| formula | space group | functional | remark | ω<sub>max</sub>(Γ) [1/cm] | lab value |
|---|---|---|---|---|---|
| monoclinic Ca2 Ge1 Sn1 Te4 | P2/m | r2SCAN+rVV10 | has imaginary modes; without LO-TO splitting | 197 | - |
| cubic Ga1 O1 Sc3 | Pm-3m | r²SCAN | without LO-TO splitting | 518 | - |
| monoclinic K3 Na1 Si4 | P2<sub>1</sub>/c | r²SCAN | without LO-TO splitting | 497 | - |
| cubic Ca2 O7 Ta2 | Fd-3m | r²SCAN | without LO-TO splitting | 911 | - |
| rhombohedral Ni4 O8 Sr1 | R-3m | PBEsol+U | without LO-TO splitting | 643 | - |
| triclinic O9 P3 Pd1 | P-1 | r²SCAN | without LO-TO splitting | 1240 | - |
| tetragonal Co1 Fe8 | I4/mmm | r²SCAN | without LO-TO splitting | 297 | - |
| V2O3(SeO4)2 | C2/c | r²SCAN | without LO-TO splitting | 1096 | - |
| Mg5CdS6 | C2/m | r²SCAN | without LO-TO splitting | 338 | - |
| monoclinic Bi4 O11 V2 | Cm | r²SCAN | without LO-TO splitting | 954 | - |
| Ni2GeO4 | Fd-3m | PBEsol+U | without LO-TO splitting | 735 | - |
| Ba2Ni7F18 | P-1 | r2SCAN+U | without LO-TO splitting | 531 | - |
| monoclinic Co1 Mg1 Mn1 O4 | P2/m | r2SCAN+U | without LO-TO splitting | 610 | - |
| C12H26N6O8 | P-1 | r2SCAN+rVV10 | has imaginary modes; without LO-TO splitting | 3573 | - |
| orthorhombic Ca3 O7 Sn2 | Cmcm | r²SCAN | has imaginary modes; without LO-TO splitting | 757 | - |
| orthorhombic Ba5 P4 | Cmce | r2SCAN+rVV10 | without LO-TO splitting | 366 | - |
| elpasolite K<sub>2</sub>NaCuF<sub>6</sub> | - | r²SCAN | without LO-TO splitting | 530 | - |
| tetragonal Ba3 Ge1 O5 | I4/mcm | r²SCAN | has imaginary modes; without LO-TO splitting | 754 | - |
| rhombohedral Ba1 Mg2 O8 P2 | R-3 | r²SCAN | without LO-TO splitting | 1172 | - |
| orthorhombic Fe2 O5 Sr3 | Immm | r2SCAN+U | without LO-TO splitting | 567 | - |
| monoclinic As1 Se1 Te1 | C2/m | r2SCAN+rVV10 | has imaginary modes; without LO-TO splitting | 276 | - |
| monoclinic F8 Sc2 Sr1 | C2/m | r²SCAN | without LO-TO splitting | 494 | - |
| WMo2Te2Se2S2 | P3m1 | r2SCAN+rVV10 | has imaginary modes; without LO-TO splitting | 411 | - |
| monoclinic La4 N2 S2 Se1 | C2/m | r2SCAN+rVV10 | without LO-TO splitting | 574 | - |
| pyrochlore Gd<sub>2</sub>Zr<sub>2</sub>O<sub>7</sub> | - | r²SCAN | without LO-TO splitting | 769 | - |
| rhombohedral Ni2 O6 Sb1 Sc1 | R3 | r2SCAN+U | without LO-TO splitting | 708 | highest zone-centre phonon 723 cm⁻¹ (polycrystal, unpolarised Raman) |
| tetragonal Ba2 O1 Te1 | P4/nmm | r2SCAN+rVV10 | without LO-TO splitting | 380 | - |
| monoclinic C<sub>2</sub>H<sub>4</sub>O<sub>2</sub>N<sub>2</sub> | P2<sub>1</sub>/c | r2SCAN+rVV10 | without LO-TO splitting | 3117 | - |
| cubic Cu6 In1 O8 | Fm-3m | r²SCAN | without LO-TO splitting | 591 | - |
| trigonal Ba1 Bi2 O6 | P-31m | r²SCAN | without LO-TO splitting | 574 | - |
| Tl2TeI2Cl4 | I4/m | r2SCAN+rVV10 | without LO-TO splitting | 267 | - |
| RhSnTe | P21/c | r²SCAN | without LO-TO splitting | 226 | - |